- hexagonal Pt5Lu (P6/mmm): PET-OMat-S (machine-learned potential) (remark: without LO-TO splitting) highest Γ-point phonon frequency 246 cm-1
- tetragonal Ge2SnTiO6 (P4/mmm): SevenNet-l3i5 (machine-learned potential) (remark: without LO-TO splitting) highest Γ-point phonon frequency 867 cm-1
- Ba2PbHf3O9 (P4/mmm): MACE-MPA-0 (machine-learned potential) (remark: without LO-TO splitting) highest Γ-point phonon frequency 737 cm-1
- Sn3SiS8 (Immm): MACE-MPA-0 (machine-learned potential) (remark: without LO-TO splitting) highest Γ-point phonon frequency 341 cm-1
- orthorhombic ordered InP0.25As0.75 (Pmm2), +3.6% isotropic strain within the (001) plane: PET-OMat-S (machine-learned potential) (remark: without LO-TO splitting) highest Γ-point phonon frequency 275 cm-1
- SnSSe, sheet, biaxial strain ε_∥ = +2.4%: rev-vdW-DF2 (remark: without LO-TO splitting) highest Γ-point phonon frequency 296 cm-1
- monoclinic ScLaO3 (P2/m): PBEsol (remark: without LO-TO splitting) highest Γ-point phonon frequency 596 cm-1
- CuTe, sheet, +0.5% biaxial strain in its plane: PBEsol (remark: without LO-TO splitting) highest Γ-point phonon frequency 215 cm-1
- trigonal GePbCSn (P3m1): PET-OMat-S (machine-learned potential) (remark: without LO-TO splitting) highest Γ-point phonon frequency 535 cm-1
- hcp Gd (P63/mmc): PET-OMat-S (machine-learned potential) (remark: without LO-TO splitting) highest Γ-point phonon frequency 85 cm-1
- BaZrO3 (I4/mcm), -1.5% uniaxial strain along [001]: SevenNet-0 (machine-learned potential) (remark: doubtful; without LO-TO splitting) highest Γ-point phonon frequency 793 cm-1; vs measured: unstrained BaZrO3 (cubic perovskite, Pm-3m): highest zone-centre phonon 516 cm⁻¹ (single crystal, infrared reflectivity with Kramers-Kronig analysis)
- Sc2SnTe4, sheet: LDA (remark: without LO-TO splitting) highest Γ-point phonon frequency 245 cm-1
- trigonal Mg3Cd3SSe5 (P3m1): PBEsol (remark: without LO-TO splitting) highest Γ-point phonon frequency 359 cm-1
- orthorhombic HfSiO4 (Cmmm), +1.5% [001] uniaxial strain, lateral dimensions fixed: PET-OMat-S (machine-learned potential) (remark: without LO-TO splitting) highest Γ-point phonon frequency 817 cm-1; vs measured: unstrained HfSiO4 (I41/amd): highest zone-centre phonon 1018 cm⁻¹ (Raman spectroscopy)
- trigonal ZnGeN2 (P3m1), +2.25% isotropic strain within the (0001) plane: PBE+D3(BJ) (remark: without LO-TO splitting) highest Γ-point phonon frequency 721 cm-1; vs measured: unstrained ZnGeN2 (Pna21): highest zone-centre phonon 785.9 cm⁻¹ (single crystal, polarized micro-Raman)
- trigonal Zn3HgS2Se2 (P3m1): r2SCAN+D3(BJ) (remark: without LO-TO splitting) highest Γ-point phonon frequency 334 cm-1